Simulation summary

HgSiAsH [P3m1]; HSE; computed smallest valence-to-conduction band gap at the same k-point 2.406 eV
Cd4HgSe5 [R3m]; HSE; computed smallest valence-to-conduction band gap at the same k-point 0.939 eV
Pb₂Hg₂Zn₃Te₇ [R3m, no. 160], lattice parameters set to Cd₂Hg₂Zn₃Te₇ values; HSE; computed smallest valence-to-conduction band gap at the same k-point 1.292 eV
PtS [P42/m], -0.75% biaxial strain in the (001) plane; HSE; computed smallest valence-to-conduction band gap at the same k-point 1.356 eV; strain energy 1.627 meV per atom; mean biaxial stress (tension positive) -2.046 GPa; vs expt.: unstrained PtS (P42/mmc): band gap = 1.4 eV (powder, diffuse reflectance)
Ca₂SbBr [R-3m, no. 166]; GGA-PBEsol; computed smallest valence-to-conduction band gap at the same k-point 0.905 eV
K₂Li₂SeTe [P4mm, no. 99], uniaxial strain ε = -1.2% along [110]; r²SCAN; computed smallest valence-to-conduction band gap at the same k-point 2.989 eV
NaBaSeF [P4/nmm, no. 129], lattice parameters set to NaBaTeF values; optB88-vdW; computed smallest valence-to-conduction band gap at the same k-point 2.226 eV
GaAl₄SbAs₄ [Imm2, no. 44], at p = 6 GPa; TASK; computed smallest valence-to-conduction band gap at the same k-point 1.496 eV
tetragonal SiS₂ [I-42d, no. 122], uniaxial strain ε = +0.75% along [110]; r²SCAN; computed smallest valence-to-conduction band gap at the same k-point 3.727 eV
Y₂C₃N₆ [C2/m, no. 12], biaxially strained by -4.5% in the (001) plane; r²SCAN; computed smallest valence-to-conduction band gap at the same k-point 2.808 eV
ZnAl₂SnN₄ [Pm, no. 6]; r²SCANh; computed smallest valence-to-conduction band gap at the same k-point 2.016 eV
CsPb2F5 [I4/mmm]; LDA (VWN); computed smallest valence-to-conduction band gap at the same k-point 3.539 eV